wurtzite ZnO (P63mc), (10-10) surface, 5.7 Å film / HSE06@PBE / ionization potential 7.39 eV [experimental value: ionisation energy = 7.82 eV ((10-10) face)]
hcp Ru (P6$_{3}$/mmc, No. 194), (0001) face, 8.5 Å film / DFT-PBEsol / density of states within about 0.2 eV of the Fermi level 1.200 states/eV per atom